Simulation summary

Task: estimate the r2SCAN result for Sc7As3S6 (space group P-31m).
Answer: volume 21.1 Å³ per atom

Q: What does r2SCAN+rVV10 give for rhombohedral CsHf2Zr2N5 (space group R-3m)?
A: The volume is 13.8 Å³ per atom.

Task: estimate the r2SCAN result for the (001) tetragonal Zr2VMnGe2 surface (space group P-4m2).
Answer: surface energy 1.90 J/m²

Task: estimate the r2SCAN result for orthorhombic La3SbN2 (space group Cmcm).
Answer: energy of formation -1.50 eV per atom

Q: What does HSE06 give for hexagonal SrO (space group P63/mmc)?
A: The volume is 20.2 Å³ per atom.
When SrO (Fm-3m) is measured, the volume is 17.18 Å³/atom (diffraction).

Task: estimate the r2SCAN result for the (0001) rhombohedral Sc2N surface (space group R-3m).
Answer: work function 4.30 eV

Q: What does r2SCAN+rVV10 give for the (1-11) triclinic PtSbI surface (space group P-1)?
A: The surface energy is 0.39 J/m².

Task: estimate the r2SCAN result for the (0001) surface of SrMgPI (space group P3m1) (remark: may be polar).
Answer: surface energy 0.50 J/m²

Task: estimate the r2SCAN+U result for monoclinic Sr6ZnFe2WO14 (space group C2).
Answer: shear modulus 67 GPa and Young's modulus 172 GPa

Q: What does r2SCAN+rVV10 give for NbOBr3 (space group P-421m)?
A: The bulk modulus is 18 GPa.

Q: What does r2SCAN give for KErSi2O6 (space group C2/c)?
A: The density is 4.60 g/cm³ and the energy above competing phases is 2 meV/atom.

Task: estimate the r2SCAN result for Os2HfSi (space group Fm-3m).
Answer: net moment 0.00 μB per atom

Q: What does r2SCAN+rVV10 give for rhombohedral Ba2CuSi (space group R3m)?
A: The bulk modulus is 13 GPa.

Task: estimate the r2SCAN result for the (110) orthorhombic Ti2CoBeAl2 surface (space group Cmcm).
Answer: work function 4.02 eV

Q: What does r2SCAN+rVV10 give for cubic CaPtBi (space group F-43m)?
A: The shear modulus is 29 GPa and the Young's modulus is 78 GPa.

Task: estimate the r2SCAN result for the (001) orthorhombic CaTa2O4 surface (space group Pbcm).
Answer: surface energy 1.22 J/m²

Q: What does r2SCAN give for monoclinic Mo25As19 (space group Cm)?
A: The net moment is 0.00 μB per atom.

Task: estimate the r2SCAN result for orthorhombic Sr2ScAlO5 (space group Ima2).
Answer: volume 13.7 Å³ per atom

Q: What does the study of a defect (r2SCAN, against HSE06's band edges) give for Ga on Ge's site in Li2Ag8Be5Ge4SiS20 (space group C2)?
A: The defect's formation energy in mid-gap, under the growth that favours it is 0.05 eV.

Task: estimate the HSE06 (on a learned potential's structures, which DFT didn't relax again where its forces were small, with any size correction from that potential's own relaxations, and in HSE06's lattice) result for tetragonal Sr3Ga2O6 (space group I4/mmm).
Answer: migration barrier for interstitial Cu along the easiest path, by HSE06 0.36 eV

Q: What does r2SCAN give for rhombohedral SrScZr2N4 (space group R-3m)?
A: The density is 5.90 g/cm³, the cohesive energy is 6.37 eV/atom and the states at Fermi level is 0.174 per eV per atom.

Q: What does r2SCAN+rVV10, with faces that a learned potential relaxed and DFT didn't give for orthorhombic Bi2O3 (space group Pnma)?
A: The formation energy of a 5 nm particle, from slabs that a learned potential relaxed and DFT didn't is -1.207 eV per atom.

Task: estimate the r2SCANh result for Ag3SBr (space group C2) (no spin).
Answer: volume 22.1 Å³ per atom

Task: estimate the r2SCAN result for CuTiRuO6 (space group Cmmm).
Answer: volume 10.2 Å³ per atom